Computed values

[PBEsol] rhombohedral ordered Ge3.5Si1.5C2 (space group R3m, No. 160): lattice constant a = 3.449 Å, lattice constant c = 63.03 Å, density = 4.917 g/cm³, mean distance to the nearest neighbour = 2.056 Å
[r²SCAN] In2Ga3P4Sb (space group R3m), +0.8% biaxial strain in the (0001) plane: lattice constant a = 4.115 Å, lattice constant c = 49.95 Å, density = 4.655 g/cm³, mean distance to the nearest neighbour = 2.449 Å, shortest distance from In to its first shell of neighbours = 2.535 Å, longest distance from In to its first shell of neighbours = 2.564 Å
[r²SCAN] cubic titanium disulfide: lattice constant a = 9.810 Å, density = 3.152 g/cm³, mean distance to the nearest neighbour = 2.428 Å; vs experimental value: TiS2 (P-3m1): density 3.21 g/cm³ (polycrystal)
[r²SCAN] trigonal WMoNaCs3O8 (space group P3m1, No. 156), (0001) biaxial strain, ε = +1%: lattice constant a = 6.413 Å, lattice constant c = 8.227 Å, density = 4.701 g/cm³, mean distance to the nearest neighbour = 2.095 Å, shortest distance from Mo to its first shell of neighbours = 1.754 Å, longest distance from Mo to its first shell of neighbours = 1.780 Å
[r²SCAN] Au3Cu (space group Pm-3m), -3% uniaxial strain along [111]: lattice constant a = 4.005 Å, density = 16.93 g/cm³, mean distance to the nearest neighbour = 2.792 Å, shortest distance from Au to its first shell of neighbours = 2.792 Å, longest distance from Au to its first shell of neighbours = 2.872 Å, mean transverse strain = 1.253 %; vs experimental value: unstrained Au3Cu (Pm-3m): a = 3.965 Å (diffraction)
[r²SCAN] rhombohedral LaSrPSe (space group R3m, No. 160), (0001) biaxial strain, ε = -0.8%: lattice constant a = 4.328 Å, lattice constant c = 21.67 Å, density = 4.768 g/cm³, mean distance to the nearest neighbour = 3.030 Å, shortest distance from Se to its first shell of neighbours = 3.139 Å, longest distance from Se to its first shell of neighbours = 3.159 Å
[HSE06] InAl5As3P3 (space group P3m1), -2% biaxial strain in the (0001) plane: lattice constant a = 3.910 Å, lattice constant c = 19.81 Å, density = 3.593 g/cm³, mean distance to the nearest neighbour = 2.400 Å, shortest distance from P to its first shell of neighbours = 2.369 Å, longest distance from P to its first shell of neighbours = 2.386 Å
[r2SCAN+D3(BJ)] monoclinic ordered MoS0.5Se1.5 (space group C2/m, No. 12): lattice constant a = 26.38 Å, lattice constant b = 3.267 Å, lattice constant c = 5.656 Å, density = 6.420 g/cm³, mean distance to the nearest neighbour = 2.463 Å, β of the conventional cell = 101.9 °